{"formula": "CsNa2P", "sg": "Pmmn", "xc": "Boltzmann equation in r2SCAN", "off-diagonal fraction κ_OD/κ_L at room temperature (BTE, r2SCAN) [%]": 12.50, "lattice thermal conductivity anisotropy ratio κ_max/κ_min at room temperature (BTE, r2SCAN)": 2.26, "κ_lat along the lowest-conductivity axis (T = 300 K, BTE, r²SCAN) [W/m-K]": 0.70, "mean phonon Γ/ω at room temperature (r2SCAN BTE) [%]": 4.92, "avg. lattice thermal conductivity (LTC) at room temperature with the r2SCAN meta-GGA [W/m-K]": 1.12}
{"formula": "TiOSe", "sg": "P213", "xc": "Boltzmann equation in r2SCAN", "off-diagonal fraction κ_OD/κ_L at room temperature (BTE, r2SCAN) [%]": 2.80, "lattice thermal conductivity anisotropy ratio κ_max/κ_min at room temperature (BTE, r2SCAN)": 1.00, "κ_lat along the lowest-conductivity axis (T = 300 K, BTE, r²SCAN) [W/m-K]": 7.84, "mean phonon Γ/ω at room temperature (r2SCAN BTE) [%]": 1.72, "avg. lattice thermal conductivity (LTC) at room temperature with the r2SCAN meta-GGA [W/m-K]": 7.84}
{"formula": "Ca3Al2O6", "sg": "I4/mmm", "xc": "Boltzmann equation in r2SCAN", "off-diagonal fraction κ_OD/κ_L at room temperature (BTE, r2SCAN) [%]": 10.89, "lattice thermal conductivity anisotropy ratio κ_max/κ_min at room temperature (BTE, r2SCAN)": 1.81, "κ_lat along the lowest-conductivity axis (T = 300 K, BTE, r²SCAN) [W/m-K]": 4.68, "mean phonon Γ/ω at room temperature (r2SCAN BTE) [%]": 2.65, "avg. lattice thermal conductivity (LTC) at room temperature with the r2SCAN meta-GGA [W/m-K]": 7.2}
{"formula": "Ba3Hf2O7", "sg": "I4/mmm", "xc": "Boltzmann equation in r2SCAN+rVV10", "off-diagonal fraction κ_OD/κ_L at room temperature (BTE, r2SCAN) [%]": 9.34, "lattice thermal conductivity anisotropy ratio κ_max/κ_min at room temperature (BTE, r2SCAN)": 1.89, "κ_lat along the lowest-conductivity axis (T = 300 K, BTE, r²SCAN) [W/m-K]": 2.75, "mean phonon Γ/ω at room temperature (r2SCAN BTE) [%]": 2.72, "average lattice thermal conductivity at room temperature (r2SCAN+rVV10) [W/m-K]": 4.4}
{"formula": "SiPN3", "sg": "P21", "xc": "Boltzmann equation in r2SCAN", "off-diagonal fraction κ_OD/κ_L at room temperature (BTE, r2SCAN) [%]": 0.10, "lattice thermal conductivity anisotropy ratio κ_max/κ_min at room temperature (BTE, r2SCAN)": 1.12, "κ_lat along the lowest-conductivity axis (T = 300 K, BTE, r²SCAN) [W/m-K]": 105.97, "mean phonon Γ/ω at room temperature (r2SCAN BTE) [%]": 0.33, "avg. lattice thermal conductivity (LTC) at room temperature with the r2SCAN meta-GGA [W/m-K]": 112.5}
{"formula": "ZnWO4", "sg": "P2/c", "experiment": "thermal conductivity = 4.76 W/(m K) (along a, 300 K, steady-state longitudinal heat flow)", "xc": "Boltzmann equation in r2SCAN", "off-diagonal fraction κ_OD/κ_L at room temperature (BTE, r2SCAN) [%]": 8.40, "lattice thermal conductivity anisotropy ratio κ_max/κ_min at room temperature (BTE, r2SCAN)": 2.48, "κ_lat along the lowest-conductivity axis (T = 300 K, BTE, r²SCAN) [W/m-K]": 2.59, "mean phonon Γ/ω at room temperature (r2SCAN BTE) [%]": 2.50, "avg. lattice thermal conductivity (LTC) at room temperature with the r2SCAN meta-GGA [W/m-K]": 4.37}
{"formula": "MgCdTe2", "sg": "R3m", "xc": "Boltzmann equation in r2SCAN", "off-diagonal fraction κ_OD/κ_L at room temperature (BTE, r2SCAN) [%]": 1.00, "lattice thermal conductivity anisotropy ratio κ_max/κ_min at room temperature (BTE, r2SCAN)": 1.20, "κ_lat along the lowest-conductivity axis (T = 300 K, BTE, r²SCAN) [W/m-K]": 5.67, "mean phonon Γ/ω at room temperature (r2SCAN BTE) [%]": 1.20, "avg. lattice thermal conductivity (LTC) at room temperature with the r2SCAN meta-GGA [W/m-K]": 6.4}
{"formula": "In3CrO6", "sg": "R-3", "xc": "Boltzmann equation in r2SCAN", "off-diagonal fraction κ_OD/κ_L at room temperature (BTE, r2SCAN) [%]": 3.01, "mean phonon Γ/ω at room temperature (r2SCAN BTE) [%]": 1.41}
{"formula": "AgGaTeS", "sg": "Cc", "xc": "Boltzmann equation in r2SCAN+rVV10", "off-diagonal fraction κ_OD/κ_L at room temperature (BTE, r2SCAN) [%]": 9.87, "lattice thermal conductivity anisotropy ratio κ_max/κ_min at room temperature (BTE, r2SCAN)": 1.34, "κ_lat along the lowest-conductivity axis (T = 300 K, BTE, r²SCAN) [W/m-K]": 0.81, "mean phonon Γ/ω at room temperature (r2SCAN BTE) [%]": 3.59, "average lattice thermal conductivity at room temperature from the Boltzmann transport equation with r2SCAN [W/m-K]": 0.91}
{"formula": "LiAsO3", "sg": "C2/c", "xc": "Boltzmann equation in r2SCAN", "off-diagonal fraction κ_OD/κ_L at room temperature (BTE, r2SCAN) [%]": 28.67, "lattice thermal conductivity anisotropy ratio κ_max/κ_min at room temperature (BTE, r2SCAN)": 2.05, "smallest principal value of the lattice thermal conductivity tensor at room temperature calculated with the r²SCAN functional [W/m-K]": 1.46, "mean phonon Γ/ω at room temperature (r2SCAN BTE) [%]": 7.13, "average lattice thermal conductivity at room temperature from the Boltzmann transport equation with r2SCAN [W/m-K]": 1.98}
{"formula": "Cd2SnGeN4", "sg": "Pmn21", "xc": "Boltzmann equation in r2SCAN", "off-diagonal fraction κ_OD/κ_L at room temperature (BTE, r2SCAN) [%]": 0.52, "lattice thermal conductivity anisotropy ratio κ_max/κ_min at room temperature (BTE, r2SCAN)": 1.36, "κ_lat along the lowest-conductivity axis (T = 300 K, BTE, r²SCAN) [W/m-K]": 19.78, "mean phonon Γ/ω at room temperature (r2SCAN BTE) [%]": 0.55, "avg. lattice thermal conductivity (LTC) at room temperature with the r2SCAN meta-GGA [W/m-K]": 24.3}
{"formula": "Mn2SiS4 olivine", "xc": "Boltzmann equation in r2SCAN", "off-diagonal fraction κ_OD/κ_L at room temperature (BTE, r2SCAN) [%]": 11.72, "mean phonon Γ/ω at room temperature (r2SCAN BTE) [%]": 2.82}
{"formula": "Zn3MnS4", "sg": "P3m1", "xc": "Boltzmann equation in r2SCAN+rVV10", "off-diagonal fraction κ_OD/κ_L at room temperature (BTE, r2SCAN) [%]": 0.63, "mean phonon Γ/ω at room temperature (r2SCAN BTE) [%]": 1.56}
{"formula": "TiSn2O6", "sg": "P42/mnm", "xc": "Boltzmann equation in r2SCAN", "off-diagonal fraction κ_OD/κ_L at room temperature (BTE, r2SCAN) [%]": 2.84, "lattice thermal conductivity anisotropy ratio κ_max/κ_min at room temperature (BTE, r2SCAN)": 1.19, "smallest principal value of the lattice thermal conductivity tensor at room temperature calculated with the r²SCAN functional [W/m-K]": 17.6, "mean phonon Γ/ω at room temperature (r2SCAN BTE) [%]": 1.43, "average lattice thermal conductivity at room temperature from the Boltzmann transport equation with r2SCAN [W/m-K]": 18.79}
{"formula": "Y3AlO6", "sg": "Cmc21", "xc": "Boltzmann equation in r2SCAN", "off-diagonal fraction κ_OD/κ_L at room temperature (BTE, r2SCAN) [%]": 8.48, "mean phonon Γ/ω at room temperature (r2SCAN BTE) [%]": 1.81}
{"formula": "Mg2ScCr3S8", "sg": "R-3m", "xc": "Boltzmann equation in r2SCAN", "off-diagonal fraction κ_OD/κ_L at room temperature (BTE, r2SCAN) [%]": 1.92, "mean phonon Γ/ω at room temperature (r2SCAN BTE) [%]": 0.66}
{"formula": "Cu2MgSnTe4", "sg": "I-42m", "xc": "Boltzmann equation in r2SCAN+rVV10", "off-diagonal fraction κ_OD/κ_L at room temperature (BTE, r2SCAN) [%]": 1.17, "lattice thermal conductivity anisotropy ratio κ_max/κ_min at room temperature (BTE, r2SCAN)": 1.25, "κ_lat along the lowest-conductivity axis (T = 300 K, BTE, r²SCAN) [W/m-K]": 5.23, "mean phonon Γ/ω at room temperature (r2SCAN BTE) [%]": 1.54, "average lattice thermal conductivity at room temperature from the Boltzmann transport equation with r2SCAN [W/m-K]": 6.10}
{"formula": "SrLaNiRuO6", "sg": "Pc", "xc": "Boltzmann equation in r2SCAN", "off-diagonal fraction κ_OD/κ_L at room temperature (BTE, r2SCAN) [%]": 10.00, "mean phonon Γ/ω at room temperature (r2SCAN BTE) [%]": 2.50}
{"formula": "NaP2", "sg": "C2/m", "xc": "Boltzmann equation in r2SCAN", "off-diagonal fraction κ_OD/κ_L at room temperature (BTE, r2SCAN) [%]": 5.80, "lattice thermal conductivity anisotropy ratio κ_max/κ_min at room temperature (BTE, r2SCAN)": 5.47, "κ_lat along the lowest-conductivity axis (T = 300 K, BTE, r²SCAN) [W/m-K]": 1.27, "mean phonon Γ/ω at room temperature (r2SCAN BTE) [%]": 3.04, "average lattice thermal conductivity at room temperature from the Boltzmann transport equation with r2SCAN [W/m-K]": 3.35}
{"formula": "Mg2PN3", "sg": "Cmc21", "xc": "Boltzmann equation in r2SCAN", "off-diagonal fraction κ_OD/κ_L at room temperature (BTE, r2SCAN) [%]": 1.50, "lattice thermal conductivity anisotropy ratio κ_max/κ_min at room temperature (BTE, r2SCAN)": 1.38, "smallest principal value of the lattice thermal conductivity tensor at room temperature calculated with the r²SCAN functional [W/m-K]": 22.2, "mean phonon Γ/ω at room temperature (r2SCAN BTE) [%]": 0.90, "average lattice thermal conductivity at room temperature from the Boltzmann transport equation with r2SCAN [W/m-K]": 26.99}
{"formula": "In2Si2O7", "sg": "C2/m", "xc": "Boltzmann equation in r2SCAN", "off-diagonal fraction κ_OD/κ_L at room temperature (BTE, r2SCAN) [%]": 2.80, "κ_ph anisotropy (most conductive over least conductive direction) at room temperature in r2SCAN": 1.37, "smallest principal value of the lattice thermal conductivity tensor at room temperature calculated with the r²SCAN functional [W/m-K]": 7.90, "r2SCAN average phonon linewidth-to-frequency ratio at room temperature [%]": 1.6, "average lattice thermal conductivity at room temperature from the Boltzmann transport equation with r2SCAN [W/m-K]": 9.21}
{"formula": "In6S7", "sg": "P21/m", "xc": "Boltzmann equation in r2SCAN", "off-diagonal fraction κ_OD/κ_L at room temperature (BTE, r2SCAN) [%]": 41.16, "κ_ph anisotropy (most conductive over least conductive direction) at room temperature in r2SCAN": 2.32, "smallest principal value of the lattice thermal conductivity tensor at room temperature calculated with the r²SCAN functional [W/m-K]": 0.44, "r2SCAN average phonon linewidth-to-frequency ratio at room temperature [%]": 6.0, "average lattice thermal conductivity at room temperature from the Boltzmann transport equation with r2SCAN [W/m-K]": 0.68}
{"formula": "Mg4HgS5", "sg": "R3m", "xc": "Boltzmann equation in r2SCAN+rVV10", "off-diagonal fraction κ_OD/κ_L at room temperature (BTE, r2SCAN) [%]": 3.00, "lattice thermal conductivity anisotropy ratio κ_max/κ_min at room temperature (BTE, r2SCAN)": 10.50, "κ_lat along the lowest-conductivity axis (T = 300 K, BTE, r²SCAN) [W/m-K]": 0.77, "mean phonon Γ/ω at room temperature (r2SCAN BTE) [%]": 2.80, "average lattice thermal conductivity at room temperature (r2SCAN+rVV10) [W/m-K]": 5.6}
{"formula": "CaGa2O4", "sg": "P21/m", "xc": "Boltzmann equation in r2SCAN", "off-diagonal fraction κ_OD/κ_L at room temperature (BTE, r2SCAN) [%]": 5.68, "lattice thermal conductivity anisotropy ratio κ_max/κ_min at room temperature (BTE, r2SCAN)": 1.68, "smallest principal value of the lattice thermal conductivity tensor at room temperature calculated with the r²SCAN functional [W/m-K]": 7.20, "mean phonon Γ/ω at room temperature (r2SCAN BTE) [%]": 2.30, "average lattice thermal conductivity at room temperature from the Boltzmann transport equation with r2SCAN [W/m-K]": 9.15}
{"formula": "Y2GeTe4", "sg": "C2/m", "xc": "Boltzmann equation in r2SCAN+rVV10", "off-diagonal fraction κ_OD/κ_L at room temperature (BTE, r2SCAN) [%]": 21.02, "κ_lat anisotropy (most conductive over least conductive direction) at room temperature in r2SCAN with a dispersion correction": 1.37, "lattice thermal conductivity along the least conductive direction at room temperature (dispersion-corrected r2SCAN) [W/m-K]": 0.73, "r2SCAN+vdW average phonon linewidth-to-frequency ratio at room temperature [%]": 6.1, "average lattice thermal conductivity at room temperature from the Boltzmann transport equation with r2SCAN [W/m-K]": 0.85}
{"formula": "CdAlSbSe", "sg": "R3m", "xc": "Boltzmann equation in r2SCAN+rVV10", "off-diagonal fraction κ_OD/κ_L at room temperature (BTE, r2SCAN) [%]": 1.00, "lattice thermal conductivity anisotropy ratio κ_max/κ_min at room temperature (BTE, r2SCAN)": 1.21, "κ_lat along the lowest-conductivity axis (T = 300 K, BTE, r²SCAN) [W/m-K]": 7.72, "mean phonon Γ/ω at room temperature (r2SCAN BTE) [%]": 1.10, "average lattice thermal conductivity at room temperature from the Boltzmann transport equation with r2SCAN [W/m-K]": 8.82}
{"formula": "Ra2Sc2O5", "sg": "Pbam", "xc": "Boltzmann equation in r2SCAN", "off-diagonal fraction κ_OD/κ_L at room temperature (BTE, r2SCAN) [%]": 7.75, "lattice thermal conductivity anisotropy ratio κ_max/κ_min at room temperature (BTE, r2SCAN)": 1.19, "κ_lat along the lowest-conductivity axis (T = 300 K, BTE, r²SCAN) [W/m-K]": 4.48, "mean phonon Γ/ω at room temperature (r2SCAN BTE) [%]": 2.23, "avg. lattice thermal conductivity (LTC) at room temperature with the r2SCAN meta-GGA [W/m-K]": 4.84}
{"formula": "NdSeF", "sg": "P4/nmm", "xc": "Boltzmann equation in r2SCAN", "off-diagonal fraction κ_OD/κ_L at room temperature (BTE, r2SCAN) [%]": 2.96, "lattice thermal conductivity anisotropy ratio κ_max/κ_min at room temperature (BTE, r2SCAN)": 1.24, "κ_lat along the lowest-conductivity axis (T = 300 K, BTE, r²SCAN) [W/m-K]": 3.85, "r2SCAN average phonon linewidth-to-frequency ratio at room temperature [%]": 2.3, "avg. lattice thermal conductivity (LTC) at room temperature with the r2SCAN meta-GGA [W/m-K]": 4.46}
{"formula": "PtGeS", "sg": "Pca21", "xc": "Boltzmann equation in r2SCAN", "off-diagonal fraction κ_OD/κ_L at room temperature (BTE, r2SCAN) [%]": 0.22, "lattice thermal conductivity anisotropy ratio κ_max/κ_min at room temperature (BTE, r2SCAN)": 1.33, "κ_lat along the lowest-conductivity axis (T = 300 K, BTE, r²SCAN) [W/m-K]": 18.99, "mean phonon Γ/ω at room temperature (r2SCAN BTE) [%]": 0.29, "avg. lattice thermal conductivity (LTC) at room temperature with the r2SCAN meta-GGA [W/m-K]": 22.4}
{"formula": "AlGeTe3", "sg": "P-31m", "xc": "Boltzmann equation in r2SCAN+rVV10", "off-diagonal fraction κ_OD/κ_L at room temperature (BTE, r2SCAN) [%]": 3.84, "r2SCAN average phonon linewidth-to-frequency ratio at room temperature [%]": 2.4}
{"formula": "α-Ga4GeO8", "xc": "Boltzmann equation in r2SCAN", "off-diagonal fraction κ_OD/κ_L at room temperature (BTE, r2SCAN) [%]": 2.36, "lattice thermal conductivity anisotropy ratio κ_max/κ_min at room temperature (BTE, r2SCAN)": 2.43, "κ_lat along the lowest-conductivity axis (T = 300 K, BTE, r²SCAN) [W/m-K]": 9.30, "mean phonon Γ/ω at room temperature (r2SCAN BTE) [%]": 1.39, "average lattice thermal conductivity at room temperature from the Boltzmann transport equation with r2SCAN [W/m-K]": 15.03, "mean phonon thermal conductivity κ_ph at room temperature and 20 nm grain size calculated with the r2SCAN functional [W/m-K]": 5.41}
{"formula": "Cu2GaAlTe4", "sg": "I-4", "xc": "Boltzmann equation in r2SCAN+rVV10", "off-diagonal fraction κ_OD/κ_L at room temperature (BTE, r2SCAN) [%]": 0.58, "lattice thermal conductivity anisotropy ratio κ_max/κ_min at room temperature (BTE, r2SCAN)": 1.01, "κ_lat along the lowest-conductivity axis (T = 300 K, BTE, r²SCAN) [W/m-K]": 12.12, "mean phonon Γ/ω at room temperature (r2SCAN BTE) [%]": 0.99, "average lattice thermal conductivity at room temperature from the Boltzmann transport equation with r2SCAN [W/m-K]": 12.20}